Computed values

Calculations on Ir2PtPdSi4 [Pm] with GGA-PBEsol yield a lattice constant a of 5.422 Å, a lattice constant b of 3.524 Å, a lattice constant c of 6.027 Å, a density of 11.51 g/cm³, a mean distance to the nearest neighbour of 2.400 Å and a β of the conventional cell of 90.10 °. With GGA-PBE, we obtain for orthorhombic GeTaCSn [Pmm2] (at 5 GPa) a volume of 19.0 Å³/atom. Calculations on NbP [P-6m2] with optB88-vdW yield a bulk modulus of 180 GPa. Experiment gives NbP (I41md) a bulk modulus of 207 GPa (synchrotron XRD in a diamond anvil cell). Calculations on monoclinic CdSnCu2Se4 [C2] with PBE+D3(BJ) yield a density of states within about 0.4 eV of the Fermi level of 0.474 states/eV per atom. With LDA, we obtain for trigonal Ge5Si2C [P3m1] (-0.5% biaxial strain in the (0001) plane) a volume of 18.7 Å³/atom. With GGA-PBEsol, we obtain for monoclinic ordered Mg0.5Zn0.5O [Cm] (Cm order with 50% unlike pairs) a formation energy of -2.10 eV/atom. Calculations on vacancy-ordered double perovskite Rb2PtCl6 with GGA-PBEsol yield a static dielectric constant of 6.4. Calculations on HgTi3 [Pm-3m] with LDA yield a density of states within about 0.2 eV of the Fermi level of 1.190 states/eV per atom, a mean Fermi velocity of 2.315 10⁵ m/s, a shear modulus (Hill average) of 55.77 GPa, a Young's modulus (Hill average) of 147.6 GPa, an elastic constant C11 of 191.0 GPa and an elastic constant C12 of 113.6 GPa. Calculations on Hf2NbC3 [P-3m1] (on the lattice of Ta2NbC3) with PW91 yield a density of states at the Fermi level of 0.254 states/eV per atom. Calculations on tetragonal MnFeNi6 [P4/mmm] with r²SCAN yield a net magnetic moment of 0.96 μB/atom. Calculations on hexagonal InN (-2% biaxial strain in the (10-10) plane) with PET-OMat-S (machine-learned potential) yield a volume of 15.7 Å³/atom. As measured, unstrained InN (P63mc) has a volume of 15.39 Å³/atom (diffraction). Calculations on FeTaP2I2 [P-6m2] (+0.8% biaxial strain in the (0001) plane) with PBE+D3(BJ) (remark: doubtful) yield an energy relative to the unstrained cell of 1.390 meV/atom. Calculations on InGaN2 [P-4m2] with GGA-PBEsol yield a density of 6.644 g/cm³, a mean distance to the nearest neighbour of 2.014 Å, a lattice constant a of 3.335 Å, a lattice constant c of 4.777 Å and a mean distance from the N site to its 4 nearest neighbours of 2.054 Å. With r²SCAN, we obtain for monoclinic In4AlN3Sb2 [Cm] (remark: doubtful: it includes the strain energy of another functional's geometry) a formation energy of -0.16 eV/atom. Calculations on tetragonal Cs2CuBiCl6 [P4/mmm] with GGA-PBEsol (remark: doubtful) yield a density of states within about 0.2 eV of the Fermi level of 0.175 states/eV per atom. Calculations on tetragonal ordered CoGe0.4Si0.6 [P4/mmm] with r²SCAN yield a net magnetic moment of 0.39 μB/atom. With r²SCAN, we obtain for trigonal Fe5CoSe6 [P-3m1] (+1.5% uniaxial strain along [11-20], other dimensions held) (remark: doubtful: the cells may be in different spin or electronic states, so their differences needn't come from the stated change) a density of states within about 0.4 eV of the Fermi level of 0.922 states/eV per atom, a spin polarisation near the Fermi level of -34.67 % and a largest spin moment on one atom of 3.030 μB. Calculations on a two-dimensional (2D) nanosheet of ordered Bi2Se0.5Te2.5 (+3.6% uniaxial strain in its plane, at right angles to a shortest lattice vector) with HSE06@PBE yield an electron affinity of 4.55 eV. Calculations on rhombohedral WMoN [R3m] with AM05 yield a volume of 11.8 Å³/atom. With r²SCANh, we obtain for orthorhombic ordered Cd0.5Zn0.5S0.5Se0.5 [Pmm2] (-0.8% uniaxial strain along [001]) a calculated band gap of 1.98 eV. Experiment gives Cd0.5Zn0.5S0.5Se0.5 (wurtzite, P63mc) a band gap of 2.45 eV (film, 300 K, optical transmission). Calculations on orthorhombic Pb3Hg3STe5 [Pmmm] with GGA-PBE yield a formation energy of -0.15 eV/atom. With GGA-PBEsol, we obtain for CuGaO2 [R3m] (+3% biaxial strain in the (0001) plane) a calculated band gap of 0.00 eV. Experiment gives unstrained CuGaO2 (delafossite) an optical gap of 3.6 eV (direct absorption edge). With HSE06@PBE, we obtain for M'-YTaO4 [P2/c] a calculated band gap of 5.93 eV. In the lab, YTaO4 (P2/c) shows an optical gap of 5.1 eV (at an unstated temperature, from absorption and luminescence, on a powder). With SevenNet-l3i5+D3(BJ) (machine-learned potential), we obtain for orthorhombic ordered Hf0.5Zr0.5Se2 [Pmmn] a volume of 23.5 Å³/atom.